[PBEsol] RhLiNa2H6 (P-3m1, trigonal), +1.6% biaxial strain in (0001), no Poisson relaxation: strain energy per atom = 1.014 meV atom⁻¹, average in-plane stress (tensile positive) = 0.912 GPa
[SOGGA] Ga2In3AsSb4 (R3m, rhombohedral), uniaxial [0001] strain of -2.25%, laterally clamped: strain energy per atom = 4.721 meV atom⁻¹, uniaxial stress (+ tensile, − compressive) = -2.162 GPa
[r2SCAN] TaZr3Ga2 (Fmm2): calculated density = 8.526 g cm⁻³, average nearest-neighbor distance ⟨d_NN⟩ = 2.765 angstrom, lattice parameter a = 5.317 angstrom, unit-cell edge length b = 9.243 angstrom, unit-cell parameter c = 9.418 angstrom, mean bond length between the Ta site and its 15 nearest neighbours = 3.204 angstrom
[r2SCAN] IrAlLi2O4 (P2/m, monoclinic): volume = 8.9 A^3/atom
[r2SCAN] In2CuAgS2Te2 (C2, monoclinic): m_h* (harmonic average over directions) = 0.165 m₀, highest zone-center phonon frequency of the computed cell = 284.3 cm-1
[r2SCAN] Ir5Mo (Cmmm, orthorhombic), pressurized to 4 GPa: volume = 14.2 A^3/atom
[PBEsol] bismuth orthoniobate (Cmc2_1, orthorhombic), +2% (001) biaxial strain: volume = 14.1 A^3/atom; vs experimental value: unstrained BiNbO4 (P-1): volume = 13.55 Å³/atom (diffraction)
[PBEsol] Cu2BaGeS3Se (P1, triclinic), -2% (100) biaxial strain: softest optical mode frequency at q = 0 (negative if unstable) = 38.18 cm-1
[GAM] Hg3CdSTe3 (Amm2, orthorhombic): softest optical mode frequency at q = 0 (negative if unstable) = 16.13 cm-1
[r2SCAN] Ni3V2O8 (P-1): m_h* (harmonic average over directions) = 5.053 m₀, maximum site-projected spin moment = 1.647 μ_B; vs experimental value: Ni3V2O8 (Cmce): ordered moment = 2.28 μB (single crystal, for Ni, 0.1 K, single-crystal neutron diffraction)
[r2SCAN] AgGaSe2 (P-4m2), +0.8% uniaxial strain along [110] (remark: without LO-TO splitting): maximum zone-center phonon frequency (no LO-TO splitting) = 268 cm-1; vs experimental value: unstrained AgGaSe2 (I-42d): highest zone-centre phonon = 254.8 cm⁻¹ (Raman scattering)
[rSCAN] PtScY (P4/nmm, tetragonal): D(E) averaged from about 0.2 eV below to about 0.2 eV above E_F = 1.661 states/eV per atom
[DD-r²SCANH] Cs3BS3 (P6_3/m, hexagonal): computed band gap = 4.42 eV
[PBEsol] GaRh6Mo (P4/mmm, tetragonal): softest optical mode frequency at q = 0 (negative if unstable) = 114.1 cm-1, phonon-limited in-plane resistivity ρ_ab at room temperature = 13.92 μΩ·cm, c-axis electron-phonon resistivity at room temperature = 15.08 μΩ·cm, λ = 0.329, electronic mean free path ℓ at room temperature = 6.911 nm
[HSE06] stannite InMn2CuSe4: enthalpy of formation = -0.82 eV atom⁻¹
[PBEsol] Ru3AgNi2 (P3m1): single-crystal elastic constant C13 = 136.4 GPa, single-crystal elastic constant C33 = 386.3 GPa, single-crystal elastic constant C44 = 67.33 GPa, maximum site-projected spin moment = 0.413 μ_B, ν_H = 0.312, speed of sound (longitudinal, polycrystalline) = 5.779 km/s
[PBEsol] GaCo4Nb (F-43m, cubic): enthalpy of formation = -0.19 eV atom⁻¹
[r2SCAN] Ir3Mn3Mo3Si2Ge (Imm2, orthorhombic) (remark: doubtful): mean nearest-neighbour (NN) distance of germanium for a coordination number of 8 = 2.631 angstrom
[HSEsol] In2NP (P3m1), +1.5% biaxial strain in the (0001) plane: volume = 20.1 A^3/atom
[HSE06] ordered ZnS0.75Se0.25 (P-4m2, tetragonal), pressurized to 8 GPa (remark: without LO-TO splitting): maximum zone-center phonon frequency (no LO-TO splitting) = 364 cm-1
[SevenNet-l3i5 (machine-learned potential)] ZnAlCu2Mg8 (P422, tetragonal), under uniaxial strain of +1% in the [001] direction: softest optical mode frequency at q = 0 (negative if unstable) = 91.78 cm-1
[PBEsol] Mn2SrF6 (P-31m, trigonal): B_0 = 66 GPa
[optB88-vdW] HfTi2InC (P4/mmm): enthalpy of formation = -0.57 eV atom⁻¹
[rev-vdW-DF2] Zr2RuN3 (P-3m1), on the lattice of Zr2NbN3: D(E) averaged from about 0.2 eV below to about 0.2 eV above E_F = 0.366 states/eV per atom
[LDA] AgPdYMg (F-43m, cubic): single-crystal elastic constant C44 = 20.35 GPa, ν_H = 0.399, speed of sound (longitudinal, polycrystalline) = 4.129 km/s, aggregate shear-wave velocity V_S = 1.691 km/s, Debye temperature Θ_D from the average sound velocity = 214.5 K
[M05] ZnPb4S4Se (R3m, rhombohedral): computed minimum direct energy gap = 2.714 eV
[LDA] Ag2Ca2SeTeF2 (P4mm, tetragonal): volume = 18.1 A^3/atom
[HISS] Rh3MgB (Amm2, orthorhombic): volume = 12.9 A^3/atom
[MACE-MPA-0 (machine-learned potential)] CoNi3Si8 (Pm-3m), -0.75% uniaxial strain along [110]: volume = 13.2 A^3/atom
[r²SCAN+D3(BJ)] Ta4Ti4Se3S (I4mm, tetragonal): D(E) averaged from about 0.4 eV below to about 0.4 eV above E_F = 0.533 states/eV per atom, highest zone-center phonon frequency of the computed cell = 334.4 cm-1, ΔH_mix relative to TiTaSe (P4/nmm) and TiTaS (P4/nmm) = 3.219 meV atom⁻¹
[r²SCAN+D4] delafossite AgAlO2 (R-3m), +0.8% biaxial strain in the (10-10) plane (remark: without LO-TO splitting): maximum zone-center phonon frequency (no LO-TO splitting) = 705 cm-1; vs experimental value: unstrained AgAlO2 (3-layer polytype, R-3m): highest zone-centre phonon = 711 cm⁻¹ (powder, Raman)
[r2SCAN] In7P4Sb3 (R3m, rhombohedral): softest optical mode frequency at q = 0 (negative if unstable) = 23.38 cm-1, mean κ_lat (T = 300 K) = 9.760 W/(m·K), lattice thermal conductivity perpendicular to the c axis at room temperature = 11.06 W/(m·K), lattice thermal conductivity κ_L along c at room temperature = 7.160 W/(m·K), lattice thermal conductivity (κ_xx + κ_yy + κ_zz)/3 at room temperature with one isotope per element = 9.798 W/(m·K)